r2SCAN meta-GGA run on silver tin selenide (Ag2SnSe3) in Cmc2_1, orthorhombic finished: volume = 27.9 Å³ per atom
DFT (PBEsol) run on ZnMoF6 in R-3 finished: volume = 13.3 Å³ per atom
r2SCAN meta-GGA run on zirconium chromium sulfide (Zr4CrS4) in I4/m, tetragonal finished: volume = 19.0 Å³ per atom
rVV10 run on C6H10Br2HgN2S4 in P-1, triclinic, at 6 GPa finished: volume = 11.2 Å³ per atom [experiment: C6H10Br2HgN2S4 (P-1) at ambient pressure: volume 14.02 Å³/atom (293 K, diffraction)]
WC run on orthorhombic SrCuO2, -3.6% uniaxial strain along [001] finished: volume = 13.9 Å³ per atom
PET-MAD-S 1.6 (machine-learned potential) run on sodium titanium selenide (NaTiSe4) in P2_1/c, monoclinic, +2% biaxial strain in the (010) plane finished: volume = 25.2 Å³ per atom [experiment: unstrained NaTiSe4 (P21/c): volume 23.86 Å³/atom (diffraction)]
r2SCAN+rVV10 run on Ta2VS2Se4 in P3m1 (remark: doubtful: the cells may be in different spin or electronic states, so their differences needn't come from the stated change) finished: volume = 21.5 Å³ per atom
GFN1-xTB (tight binding) run on RhPt8 in I4/mmm, +0.75% uniaxial strain along [001] finished: volume = 17.1 Å³ per atom
r2SCAN meta-GGA run on PbGe2SeTe2 in I4/mmm finished: volume = 27.7 Å³ per atom
r2SCAN meta-GGA run on NbSi2C3 in P3m1, trigonal, at 6 GPa finished: volume = 11.3 Å³ per atom
r2SCAN meta-GGA run on Pt5Cu2Al7 in Cmmm, -2.4% biaxial strain in the (001) plane finished: volume = 13.8 Å³ per atom
rVV10 run on C6H11F6N2P in P2_1/c, monoclinic (remark: doubtful: two programs disagree under rVV10) finished: volume = 9.3 Å³ per atom [experiment: volume 9.88 Å³/atom (173 K, diffraction)]
r2SCAN meta-GGA run on MgHfPtZn intermetallic in P4/nmm, tetragonal finished: volume = 17.2 Å³ per atom
MACE-MPA-0 (machine-learned potential) run on TiNiSi-type MnCoSi, -1% uniaxial strain along [010] finished: volume = 11.9 Å³ per atom [experiment: unstrained MnCoSi (Pnma): volume 12.27 Å³/atom (diffraction)]
PET-OMat-S (machine-learned potential) run on Ti4IrNi3 in R-3m finished: volume = 13.9 Å³ per atom
PET-OMAD-S+D3(BJ) (machine-learned potential) run on Cu2HgGeSe2Te2 in Amm2, orthorhombic finished: volume = 24.4 Å³ per atom
DFT (PBEsol) run on copper vanadium aluminum telluride (CuV4AlTe8) in P-42m, tetragonal finished: volume = 29.0 Å³ per atom
GFN1-xTB (tight binding) run on indium gallium aluminum arsenide (In2Ga3Al3As8) in P3m1, trigonal, P3m1 order with 20% unlike pairs finished: volume = 23.4 Å³ per atom
DFT (PBEsol) run on LuZrInAl intermetallic in P4mm, tetragonal finished: volume = 21.0 Å³ per atom
HSE06 hybrid DFT run on tin lanthanum tantalum oxide (Sn2LaTaO6) in R-3, rhombohedral finished: volume = 15.4 Å³ per atom
rVV10 run on V2MoSe6 in P1, P1 order finished: volume = 21.2 Å³ per atom
N12 run on W2Co3PtNi2 intermetallic in Pmm2, orthorhombic, +1.5% uniaxial strain along [001] finished: volume = 12.1 Å³ per atom
r2SCAN meta-GGA run on Ag2Te2Se in C2/m, monoclinic, -4.5% biaxial strain in the (001) plane finished: volume = 25.3 Å³ per atom
MACE-MPA-0+D3(BJ) (machine-learned potential) run on SeO3 in Cmcm, orthorhombic, at 4 GPa (remark: doubtful: it relaxed to a cell whose proportions differ from the given one's by over 8%) finished: volume = 16.0 Å³ per atom [experiment: SeO3 (P-421c) at ambient pressure: volume 15.32 Å³/atom (diffraction)]